DyNi4Au (#216) was studied in r2SCAN (remark: metallic, and in good metals electrons carry most of the heat), where its bulk over shear modulus equals 2.25, its longitudinal sound speed equals 4.66 km/s, its transverse sound speed equals 2.46 km/s, its mean sound speed equals 2.75 km/s, its Debye temperature equals 342 K and its minimum lattice thermal conductivity equals 0.93 W/(m K).
Within HSE06, In3UBr7 (#1) is found to have a calculated band gap of 1.95 eV.
In experiments on UIr3B2 (P6/mmm), the volume is 13.24 Å³/atom (diffraction). UIr3B2 (#191) was studied in r2SCAN, where its volume equals 13.5 Å³ per atom.
Y3Sc5 (#25) was studied in r2SCAN, where its resistivity times mean free path along worst axis equals 39.5 ×10⁻¹⁶ Ω m² and its spin polarisation of current equals -6 %.